compound & space group & system & functional & remark & result & observed \\
\hline
ordered Hf₀.₅Ti₀.₅VO₄ & Cmm2 & - & GGA-PBE & - & density of states within about 0.4 eV of the Fermi level 0.358 states/eV per atom; spin polarisation near the Fermi level 94.36 %; largest spin moment on one atom 1.194 μB & - \\
SrGeCrNbO6 & F-43m & - & GGA-PBE & - & net moment 0.30 μB/atom & - \\
Al₆AsSb₅ & P3m1 & - & GGA-PBE & - & computed band gap 0.56 eV & - \\
ordered W₀.₅Mo₀.₅S₁.₅Se₀.₅ & P3m1 & +1.5% isotropic strain within the (0001) plane & PBE+D3(BJ) & - & lattice constant a 3.229 Å; lattice constant c 12.21 Å; density 6.854 g/cm³; mean distance to the nearest neighbour 2.435 Å; shortest distance from W to its first shell of neighbours 2.423 Å; longest distance from W to its first shell of neighbours 2.424 Å & - \\
In₂S₃ (indium sulfide) & - & 2D sheet, at the lattice parameters of Sb₂S₃ & GGA-PBEsol & - & mean electron mass 0.27 m_e & - \\
barium iron niobium oxide (Ba₃FeNb₂O₉) & C2/m & - & r²SCAN & - & largest spin moment on one atom 3.700 μB & - \\
WSiC2 & P3m1 & - & PET-OMat-S (machine-learned potential) & - & shear modulus (Hill average) 71.86 GPa; Young's modulus (Hill average) 194.4 GPa; elastic constant C11 336.0 GPa; elastic constant C12 141.7 GPa; elastic constant C13 143.3 GPa; elastic constant C33 470.8 GPa & - \\
ordered GaTe₀.₅Se₀.₅ & P-6m2 & - & r2SCAN+D3(BJ) & - & mean electron mass 0.13 m_e & - \\
calcium zirconium antimonide (CaZrSb₂) & R-3m & - & BLYP & - & volume 30.0 Å³/atom & - \\
ordered Ta₀.₅Nb₀.₅As₀.₂₅P₀.₇₅ & Cm & - & GGA-PBEsol & - & computed band gap 0.00 eV & - \\
2H-ScCuO₂ & P6₃/mmc & - & vdW-DF & - & volume 13.5 Å³/atom & volume = 12.74 Å³/atom (290 K, diffraction) \\
BeY₂As₂Te & P-6m2 & - & GGA-PBE & - & computed band gap 0.86 eV & - \\
2H-silicon carbide & - & under 15 GPa pressure & GGA-PBE & - & volume 9.9 Å³/atom & SiC (P63mc) at ambient pressure: volume = 10.34 Å³/atom (diffraction) \\
lithium barium arsenide (LiBaAs) & P-6m2 & +1.2% isotropic strain within the (0001) plane & HSE & - & computed band gap 1.22 eV & - \\
ZnHfO3 & R3c & +1.5% shear strain between [11-20] and [0001] & optB88-vdW & - & mean electron mass 0.40 m_e & - \\
Sn2Pb3CGe4 & Imm2 & - & r²SCAN & - & density of states within about 0.2 eV of the Fermi level 0.153 states/eV per atom & - \\
SnMgO2 & P4mm & - & LDA (VWN) & - & computed smallest direct gap 1.892 eV & - \\
Ba2CaReS6 & I4/m & -1% uniaxial strain along [001] & GGA-PBEsol & - & computed band gap 0.00 eV & - \\
WMo & Imma & started as Imma & GGA-PBEsol & - & density of states within about 0.2 eV of the Fermi level 0.525 states/eV per atom; mean Fermi velocity 7.529 10⁵ m/s & - \\
rubidium silver copper bromide (RbAgCuBr₄) & P4₂/mmc & - & GGA-PBEsol & - & energy of formation -0.74 eV/atom & - \\
CdSb-type zinc monoantimonide & - & -2% strain applied along the [100] axis & r²SCAN & - & computed smallest direct gap 0.695 eV & - \\
ordered W₀.₅Mo₀.₅O₃ & - & 2D sheet, ε_biax = +0.8% in plane & GGA-PBE & - & mean distance to the nearest neighbour 1.787 Å; height between the outermost atoms 6.377 Å; shortest distance from W to its first shell of neighbours 1.706 Å; longest distance from W to its first shell of neighbours 2.076 Å & - \\
rock-salt aluminum nitride & - & - & GGA-PBE & without LO-TO splitting & top optical phonon 441 cm-1 & AlN (F-43m): highest zone-centre phonon = 646 cm⁻¹ (film, infrared spectroscopic ellipsometry) \\
NaNbO3 & R3m & +0.8% biaxial strain in the (0001) plane & GGA-PBE & - & energy relative to the unstrained cell 1.207 meV/atom; mean in-plane stress, positive in tension 1.977 GPa & - \\
TiNbNO₃ & P2₁ & - & HSE & - & computed band gap 3.40 eV & - \\
FeAl (iron monoaluminide) & Pm-3m & -2% strain applied along the [001] axis & GGA-PBEsol & - & volume 11.5 Å³/atom & unstrained FeAl (Pm-3m): volume = 12.32 Å³/atom (diffraction) \\
ordered Mg₀.₅Zn₀.₅O & Pmn2₁ & - & GGA-PBE & - & energy relative to the P3m1 order -0.273 meV/atom & - \\
Mg₃Se₂Te & P3m1 & +0.75% isotropic strain within the (0001) plane & GGA-PBEsol & - & strain normal to the (0001) plane -0.778 % & - \\
tetragonal perovskite barium titanate & - & +1.5% isotropic strain within the (100) plane & GGA-PBEsol & doubtful & hole mass (harmonic mean over directions) 1.200 m_e & - \\
hafnium tantalum niobium oxide (HfTa₂NbO₈) & Imm2 & -1% strain applied along the [010] axis & GGA-PBE & - & density of states within about 0.4 eV of the Fermi level 0.379 states/eV per atom; energy relative to the unstrained cell 1.555 meV/atom; uniaxial stress, positive in tension -3.614 GPa & - \\
InGa3Se4 & P3m1 & - & DFT-LDA & - & volume 24.5 Å³/atom & - \\
WSe2 & - & sheet & revPBE & - & mean in-plane Young's modulus of the sheet 111.0 N/m & - \\